{"formula": "Y6InBiO2", "sg": "Fm-3m", "case": "+0.5% uniaxial strain along [110]", "xc": "AM05", "electronic DOS in a window of about ±0.2 eV centered on the Fermi energy [states/eV per atom]": 0.917}
{"formula": "Al4AsPSb2", "sg": "I-4, No. 82", "xc": "r²SCAN+D3(BJ)", "directionally averaged hole effective mass (harmonic mean) [m0]": 0.301}
{"formula": "CdS4Se2Zn5", "sg": "P3m1, No. 156", "case": "+2.25% shear, axes [0001] and [11-20]", "xc": "r2SCAN", "calculated band-gap energy [eV]": 1.9}
{"formula": "Au3RbS2", "sg": "P-3m1, No. 164", "xc": "PBEsol", "second-order elastic constant C13 [GPa]": 9.42, "second-order elastic constant C33 [GPa]": 13.58, "second-order elastic constant C44 [GPa]": 6.95, "Hill-averaged Poisson ratio": 0.314, "polycrystalline P-wave velocity [km/s]": 1.673, "polycrystalline shear wave velocity [km/s]": 0.870}
{"formula": "Ga4S7Sr", "sg": "C2/c, No. 15", "xc": "r2SCAN", "first-shell ⟨d⟩ at the S site [Å]": 2.281}
{"formula": "cubic Laves phase Co2Nb", "case": "uniaxial strain ε = +2% along [111]", "xc": "r²SCAN-L", "volume [Å^3/atom]": 13, "measured": "unstrained Co2Nb (Fd-3m): volume 12.95 Å³/atom (diffraction)"}
{"formula": "ScW2Al4", "sg": "I4/mmm", "xc": "SevenNet-0 (machine-learned potential)", "Voigt–Reuss–Hill shear modulus [GPa]": 36.43, "E_VRH [GPa]": 100.9, "second-order elastic constant C11 [GPa]": 182.5, "second-order elastic constant C12 [GPa]": 129.0, "second-order elastic constant C13 [GPa]": 113.4, "second-order elastic constant C33 [GPa]": 235.9}
{"formula": "ZrNi2Si2", "sg": "I4/mmm", "xc": "WC", "volume [Å^3/atom]": 14, "measured": "volume 13.61 Å³/atom (diffraction)"}
{"formula": "Al2AsInP2", "sg": "P3m1, No. 156", "case": "biaxially strained by +4.5% in the (10-10) plane", "xc": "B1WC", "calculated minimum direct band gap [eV]": 1.114}
{"formula": "BiCdInMg", "sg": "Pmmm, No. 47", "xc": "LDA", "volume [Å^3/atom]": 24}
{"formula": "Br6InK2Tl3", "sg": "C2, No. 5", "xc": "PBEsol", "lowest Γ-point phonon frequency excluding acoustic modes (imaginary reported as negative) [1/cm]": 23.85, "average high-frequency dielectric constant": 4.435, "polarization-averaged long-wavelength refractive index": 2.106}
{"formula": "CoNiSc2Zn2Zr2", "sg": "I4mm, No. 107", "case": "at a pressure of 4 GPa", "xc": "r2SCAN", "remark": "without LO-TO splitting", "highest optical phonon frequency at Γ [1/cm]": 271}
{"formula": "LaMg2Zn2", "sg": "C2/m, No. 12", "xc": "BEEF-vdW", "electronic DOS in a window of about ±0.2 eV centered on the Fermi energy [states/eV per atom]": 0.740}
{"formula": "CsKSSe", "sg": "P3m1, No. 156", "xc": "PBEsol", "lowest Γ-point phonon frequency excluding acoustic modes (imaginary reported as negative) [1/cm]": 68.00, "average high-frequency dielectric constant": 3.501, "average lattice thermal conductivity at 300 K [W/m·K]": 0.721, "lattice thermal conductivity perpendicular to the c axis at 300 K [W/m·K]": 0.768, "κ_L,c(300 K) [W/m·K]": 0.626, "orientation-averaged phonon thermal conductivity at 300 K for isotopically pure material [W/m·K]": 0.721}
{"formula": "Ga2BN2P", "sg": "Imm2", "case": "+1% uniaxial strain along [001]", "xc": "HSEsol", "calculated minimum direct band gap [eV]": 2.283}
{"formula": "CaNO2Ta", "sg": "I4/mcm, No. 140", "xc": "mBEEF", "volume [Å^3/atom]": 12}